With GGA-PBEsol, we obtain for cubic Pt7Cu (Fm-3m, #225) (uniaxial strain ∥ [111]: -1%) an atomic volume of 14.6 Å^3/atom. In the lab, unstrained Pt7Cu (Fm-3m) shows a volume of 14.77 Å³/atom (diffraction).

Calculations on Rb2FeBr5 (I4mm) with GGA-PBEsol (remark: not the ground state) yield a heat of formation of -1.24 eV per atom.

Calculations on tetragonal CsKNa2Mg4As4 (I4mm, #107) with PET-OMAD-S (machine-learned potential) yield a heat of formation of -0.63 eV per atom.

Calculations on trigonal RbAlSe2O8 (P-3m1, #164) (4 GPa) with r²SCAN yield a (V − V0)/V0 of -10.33 %.

With r²SCAN, we obtain for tetragonal CoZr4N5 (I4/m, #87) (spin-unpolarized) a density of states within about 0.4 eV of the Fermi energy of 0.552 states/eV per atom and a ΔE vs. the FM-initialized calculation of 1415 meV per Co atom.

Calculations on monoclinic C14H12F4At2N2 (P21/c, #14) with r²SCAN+D3(BJ) yield a heat of formation of -0.30 eV per atom.

With GGA-PBEsol, we obtain for orthorhombic PdFeCo6 (Cmmm, #65) a magnetization M of 1.60 μB per atom.

Calculations on cubic uranium monobismuthide (Pm-3m, #221) with SevenNet-l3i5 (machine-learned potential) yield an atomic volume of 28.1 Å^3/atom. Experiment gives UBi (Fm-3m) a volume of 32.22 Å³/atom (diffraction).

With rev-vdW-DF2, we obtain for trigonal Ta2Mo2S7Te (P3m1, #156) a heat of formation of -0.99 eV per atom.

Calculations on tetragonal ScPt2Co (P4/mmm, #123) with GGA-PBEsol yield a magnetization M of 0.39 μB per atom.

Calculations on TaMoCo4Al2 (P4/mmm) (-0.75% biaxial strain in the (001) plane) with GGA-PBEsol yield an atomic volume of 12.5 Å^3/atom.

With AM05, we obtain for tetragonal Ta2Au3 (I4/mmm, #139) (+2% axial strain along [100] at fixed cross-section) a calculated band gap of 0.00 eV.

With HSE, we obtain for orthorhombic SnVF5 (Immm, #71) (opposite spins on successive (110) layers) (remark: doubtful: it includes the strain energy of another functional's geometry) an energy relative to the ferromagnetically initialized configuration of -44.92 meV per V atom.

Calculations on Zn2GeO4 (R-3) (-1% uniaxial strain along [0001]) with rigid-ion Morse (force field) (remark: without LO-TO splitting) yield a highest phonon wavenumber at q = 0 (without LO–TO splitting) of 885 1/cm. Experiment gives unstrained Zn2GeO4 (R-3) a highest zone-centre phonon of 802 cm⁻¹ (micro-Raman).

Calculations on tetragonal HfPdCu (I4mm, #107) with GGA-PBEsol yield a softest optical mode frequency at q = 0 (negative if unstable) of 140.6 1/cm.

Calculations on rhombohedral InTlF6 (R-3, #148) with SevenNet-0 (machine-learned potential) yield a stiffness matrix element C44 of 26.97 GPa, a VRH Poisson's ratio of 0.180, a longitudinal acoustic velocity (polycrystalline average) of 2.709 km s⁻¹, a polycrystalline transverse sound velocity of 1.693 km s⁻¹ and a Debye temperature derived from elastic moduli of 217.5 K.

Calculations on molybdite (molybdenum(VI) oxide) (biaxially strained by +0.8% in the (100) plane) with r²SCAN+rVV10 yield a calculated direct band gap of 3.191 eV. Experiment gives MoO3 (orthorhombic alpha-MoO3, Pnma) a smallest direct gap of 3.2 eV (nanostructure, diffuse reflectance spectroscopy).

Calculations on monoclinic C6FI2N3O6 (C2, #5) (uniaxial strain ∥ [001]: +2%) with r²SCAN+D3(BJ) yield a strain energy per atom of 0.176 meV/atom and a longitudinal stress in uniaxial tension (+) or compression (−) of 0.166 GPa.

With vdW-DF3-opt1, we obtain for orthorhombic bismuth tungstate (Aea2, #41) (biaxially strained by +2% in the (100) plane) (remark: doubtful) a direction-averaged hole mass mh (harmonic mean) of 3.811 m0.

Calculations on beta-tin monosulfide with GGA-PBEsol yield an atomic volume of 23.0 Å^3/atom. In experiments on SnS (Pnma), the volume is 24.54 Å³/atom (diffraction).

With HSE, we obtain for cubic SiN2 (Pa-3, #205) (under biaxial strain of +2.4% in the (001) plane, other dimensions fixed) a calculated band gap of 6.49 eV.

With HSE, we obtain for beta-tungsten monoboride (uniaxial strain ∥ [010]: +1.6%) an atomic volume of 10.3 Å^3/atom. Experiment gives unstrained WB (I41/amd) a volume of 10.27 Å³/atom (diffraction).

With HISS, we obtain for a two-dimensional structure of USbAsO6 (ε_biax = +3% in plane) (remark: doubtful) an IP of 7.46 eV.

Calculations on CaCuFeGe2 (I-4m2) with AM05 (remark: not the ground state) yield a magnetization M of 0.44 μB per atom.